Simulation summary

PET-MAD-S 1.6 (machine-learned potential) run on rock-salt BaTe finished: average volume per atom = 43.7 Å³/atom [lab value: volume = 42.62 Å³/atom (diffraction)]
PET-OMat-S (machine-learned potential) run on MgTe (Fm-3m), started as P3221 finished: average volume per atom = 26.6 Å³/atom [lab value: MgTe (P63mc): volume = 33.00 Å³/atom (diffraction)]
PBE0@PBE run on indium gallium aluminum phosphide InGaAlP3 (No. 44), ε_biax = +2% in the (001) plane, all other strains zero finished: calculated direct gap E_g,dir = 2.525 eV
DFT (PBE) run on Cd2SeTe2Zn (No. 156) (remark: doubtful: the gap is so narrow that the bands may be inverted) finished: harmonic average of the effective mass of holes over crystal directions = 0.151 m_0
DFT (LDA) run on ordered Hf0.5Ti0.5Si2 (No. 38), +1.2% uniaxial strain parallel to [100] finished: electronic density of states near the Fermi level (within about 0.2 eV) = 0.234 states/eV per atom
DFT (PBE) run on Ba3P4 (Fdd2) finished: harmonic average of the effective mass of holes over crystal directions = 0.902 m_0
GFN1-xTB (tight binding) run on C3GeSi3Sn (No. 156), -0.8% uniaxial strain parallel to [11-20] finished: electronic density of states near the Fermi level (within about 0.2 eV) = 0.075 states/eV per atom, strain energy = 0.684 meV per atom, applied uniaxial stress (σ > 0 for tension) = -1.679 GPa
MACE-MPA-0+D3(BJ) (machine-learned potential) run on strontium hafnium zirconium oxide Sr2HfZrO6 (No. 87), -2% biaxial strain parallel to (110) finished: strain energy = 13.46 meV per atom, mean in-plane stress (negative in compression) = -8.013 GPa
PBE0@PBE run on 2H-Se2W finished: calculated band gap = 2.05 eV [lab value: band gap = 1.2 eV (2H)]
DFT (PBE) run on BeZn2 (Amm2), +0.5% biaxial strain in the (100) plane finished: calculated band gap = 0.00 eV
DFT (PBEsol) run on titanium molybdenum sulfide TiMoS3 (No. 11) finished: calculated band gap = 0.00 eV
DFT (r2SCAN) run on iron silicide Fe3Si (No. 225) finished: electronic density of states near the Fermi level (within about 0.2 eV) = 0.665 states/eV per atom, average electron speed at the Fermi level = 4.243 10⁵ m/s, DOS spin polarization near E_F = -29.23 %, maximum atom-resolved spin moment = 2.607 Bohr magnetons [lab value: ordered moment = 2.3 μB (D03, for Fe, B site, approximate, neutron diffraction)]